Computed values

[GFN1-xTB (tight binding)] β-tin Si: volume per atom = 16.8 Å³/atom; vs lab value: Si (Fd-3m): volume 20.02 Å³/atom (298 K, diffraction)
[SCAN] AlFe2Si (space group Fm-3m): N(E) within ~0.2 eV of E_F = 0.659 states/eV per atom, Fermi velocity averaged over the Fermi surface = 3.491 10⁵ m/s
[DFT-LDA] W2Mo2S7Se (space group P3m1), +2% biaxial strain in the (0001) plane, other dimensions held (remark: doubtful: the gap is so narrow that the bands may be inverted): direction-averaged hole mass m_h (harmonic mean) = 0.777 m_0
[DFT (PBEsol)] rhombohedral LaAlO3: low-frequency dielectric constant = 26.7; vs lab value: static permittivity 23.4 (rhombohedral perovskite, ceramic, 298 K, microwave frequency)
[r2SCAN meta-GGA] trigonal Pb2GeSn (space group P3m1): lattice parameter a = 4.569 Å, c lattice constant = 15.52 Å, density ρ = 7.169 g/cm3, mean nearest-neighbor separation = 2.807 Å, shortest Pb–neighbor distance in the first coordination shell = 2.762 Å, longest Pb–X distance (X = first-shell neighbor) = 2.989 Å
[WC] rhombohedral RbLaS2 (space group R-3m), (0001) plane strained biaxially by -2%: lowest zone-centre optic mode frequency (negative when imaginary) = 72.38 1/cm
[DFT (PBE)] Pd2SbHg (space group Fm-3m) (remark: doubtful): Fermi velocity averaged over the Fermi surface = 7.768 10⁵ m/s
[LAK] orthorhombic TaWC2 (space group Pmm2): formation energy from the elements = -0.14 eV/atom